First-principles data

Na$_{2}$Ti$_{4}$O$_{9}$ [C2/m, No. 12] was studied in GGA-PBEsol, where its formation energy from the elements equals -2.88 eV atom⁻¹.
Within r2SCAN meta-GGA, Ca$_{2}$SnTe$_{3}$ [I4/mmm, No. 139] is found to have an electronic part of the relative permittivity at the r²SCAN level of 13.99.
BS [R3m, No. 160] was studied in the study of doping limits (r²SCAN+rVV10, against HSE06's band edges), where its p-type pinning energy relative to the VBM equals -1.98 eV, its E$_{C}$ − E$_{F}$ at the n-type doping limit equals 0.01 eV and its max(n-type doping limit below CBM, p-type doping limit above VBM) equals 0.01 eV.
Within r2SCAN meta-GGA, Ac$_{5}$RuS$_{4}$ [I4/m, No. 87] is found to have a B$_{0}$ of 63 GPa.
Within r2SCAN meta-GGA, NiRu [Pmmn, No. 59] (remark: the magnetic order is undecided) is found to have a largest atom-resolved magnetic moment of 0.34 μ_B, a magnetisation μ$_{0M}$ of 0.00 T, a magnitude of the spin polarisation of the Fermi-level density of states of 0.00 % and an energy of the lowest non-ferromagnetic order relative to the ferromagnetic state of -2 meV per magnetic atom.
Within DFT-LDA, a neutral N monovacancy in Li$_{8}$Hf$_{7}$N$_{12}$ [C2/m, No. 12] is found to have a change in net magnetic moment per vacancy of 0.00 μ_B.
Within RPBE, the Rh$_{7}$Au$_{5}$Be$_{10}$(001) surface [Amm2, No. 38] is found to have a hydrogen adsorption energy calculated with the RPBE functional of 0.10 eV.
CsTa8Ru4S2 [Cmcm] was studied in r²SCAN+rVV10, where its formation energy from the elements equals -0.45 eV atom⁻¹.
Within HSE06 hybrid DFT, Ca$_{2}$PI [R$\bar{3}$m, No. 166] is found to have a computed minimum direct energy gap of 2.76 eV, a computed E$_{g}$^SOC of 2.41 eV, a crystallographic density D$_{x}$ of 3.31 g cm⁻³ and a signed distance to the hull of all other phases (positive above) of -54 meV/atom.
Within r²SCAN+D4, GeS$_{2}$ [P$\bar{3}$, No. 147] is found to have a formation energy from the elements of -0.27 eV atom⁻¹. In experiments on GeS2 (P21/c), the formation enthalpy is -125 kJ/mol (at 298 K, by fluorine bomb calorimetry).
Ni3InSn4Sb [P3m1] was studied in r2SCAN meta-GGA, where its average volume per atom equals 22.4 Å³/atom.
La$_{2}$Mg$_{2}$Zn$_{2}$HfWO$_{12}$ [P2/c, No. 13] was studied in r2SCAN meta-GGA, where its B$_{0}$ equals 159 GPa.
Cs$_{2}$NiTe$_{3}$ [P2$_{1}$/m, No. 11] was studied in r²SCAN+rVV10, where its average volume per atom equals 38.5 Å³/atom.
Mg$_{5}$Ta$_{4}$O$_{15}$ [P3c1, No. 158] was studied in HSE06 hybrid DFT, where its average volume per atom equals 10.8 Å³/atom.
Within HSEsol, ThP2O7 [P-1] is found to have a magnetic moment per atom of 0.00 Bohr magnetons per atom.
Within r2SCAN meta-GGA, the gamma2-AuZn$_{3}$(111) surface (alternative termination) is found to have an E$_{surf}$ of 0.98 J m⁻².